Computed values

orthorhombic vanadia in Pmmn, no. 59 was studied in LAK, where its CBM effective mass equals 2.72 m0. Within DFT-PBE, TaSbO5 in Cmcm, no. 63 (under 1.5 GPa pressure) is found to have a longest center-to-vertex distance in the Sb coordination polyhedron of 1.932 Å and a (V − V_0)/V_0 of -1.998 %. Within DFT-PBE, TaMo2Cu2Al6 in Cm, no. 8 (+1.6% biaxial strain in (001), no Poisson relaxation) is found to have an electronic density of states near the Fermi level (within about 0.4 eV) of 0.471 states/eV per atom, a strain-induced change in total energy of 6.918 meV atom⁻¹ and a mean in-plane stress (negative in compression) of 4.526 GPa. Ag2Hg in P6/mmm was studied in DFT-r2SCAN, where its atomic volume equals 19 Å^3/atom. GeSi2O6 in C222, no. 21 (+2% [100] uniaxial strain) was studied in DFT-PBE (remark: doubtful), where its shortest Ge nearest-neighbour distance equals 1.761 Å and its longest center-to-vertex distance in the Ge coordination polyhedron equals 1.761 Å. As measured, unstrained WS2 (P63/mmc) has a volume of 17.68 Å³/atom (diffraction). Within PBE+D3(BJ), tungsten disulphide in P6_3/mmc, no. 194 (+3.6% biaxial strain parallel to (0001)) is found to have an atomic volume of 18 Å^3/atom. CuPt-ordered GaAlAs2 (+1.5% [0001] uniaxial strain) was studied in DFT-PBE, where its direction-averaged hole mass m_h (harmonic mean) equals 0.113 m0, its strain-induced change in total energy equals 1.973 meV atom⁻¹ and its σ (uniaxial, tension positive) equals 1.795 GPa. Within Tersoff (force field), SiGe in P-3m1, no. 164 (-2.4% biaxial strain parallel to (0001)) is found to have a strain-induced change in total energy of 15.90 meV atom⁻¹ and a mean in-plane stress (negative in compression) of -5.136 GPa. Within DFT-PBEsol, Pb2ZrHfO6 in I4mm, no. 107 (keeping the Pb2ZrTiO6 lattice) is found to have a nearest-neighbor distance averaged over all atoms of 2.100 Å and an average Hf-site bond length (6 nearest neighbors) of 2.035 Å. Fe3Au3O8 in R32, no. 155 (-1% biaxial strain parallel to (0001)) was studied in DFT-PBEsol, where its net magnetization equals 0.6 μ_B/atom. Within DFT-r2SCAN, TiTaRuAl in P4mm is found to have an atomic volume of 16 Å^3/atom. Within DFT-PBEsol, K3As in Fm-3m (remark: without LO-TO splitting) is found to have a highest Γ-point phonon frequency of 124 1/cm. Within DFT-PBE, MnMoB2 in I-4m2 (on the lattice of WMoB2) is found to have an electronic density of states near the Fermi level (within about 0.2 eV) of 0.453 states/eV per atom, a spin polarization ratio near the Fermi energy of -9.63 % and a largest single-site spin moment (m_max) of 2.264 μ_B. Cu3Zn2 in R-3m, no. 166 was studied in PET-MAD-S 1.6 (machine-learned potential), where its bulk modulus equals 110 GPa. Na2HCl in R-3m, no. 166 was studied in DFT-PBEsol, where its ρ_calc equals 1.870 g/cm^3, its nearest-neighbor distance averaged over all atoms equals 2.589 Å, its a-axis length equals 3.722 Å, its lattice constant c equals 18.30 Å and its average Na-site bond length (6 nearest neighbors) equals 2.639 Å. Within PET-MAD-S 1.6 (machine-learned potential), Mg3Zn5Te8 in Pm, no. 6 (remark: without LO-TO splitting) is found to have a highest Γ-point phonon frequency of 286 1/cm. Cd3Mg3S5Te in P3m1, no. 156 was studied in PET-OMat-S (machine-learned potential), where its bulk modulus equals 49 GPa. In experiments on Zn2NCl (Pna21), the band gap is 3.21 eV. Zn2NCl in P3m1 was studied in DFT-r2SCAN, where its theoretical E_gap equals 0.3 eV. Sn2SO3 in R-3m, no. 166 was studied in MACE-MPA-0 (machine-learned potential), where its atomic volume equals 17 Å^3/atom. Within DFT (LDA), Ag3Cu3N2 in P-4m2, no. 115 (+0.75% [110] uniaxial strain) is found to have a CBM effective mass of 0.62 m0. Within MACE-MPA-0 (machine-learned potential), Sc2GaAlO6 in Cm, no. 8 is found to have a Hill shear modulus of 74.50 GPa and a Young's modulus (Voigt–Reuss–Hill average) of 192.8 GPa. YAlO3 in P3m1 was studied in SevenNet-l3i5 (machine-learned potential), where its lowest zone-centre optic mode frequency (negative when imaginary) equals 130.6 1/cm. When ZrTiO4 (alloy, Pbcn) at ambient pressure is measured, the band gap is 3.65 eV (diffuse reflectance at room temperature). zirconium titanate in P-4m2, no. 115 (under 2.5 GPa pressure) was studied in GW (G0W0 from PBE), where its theoretical minimum vertical band gap equals 3.965 eV. Ca4Ni3C5 in C2/m was studied in DFT-PBE, where its a-axis length equals 11.11 Å, its cell length b equals 3.762 Å, its lattice constant c equals 9.787 Å and its β angle of the conventional unit cell equals 112.9 deg.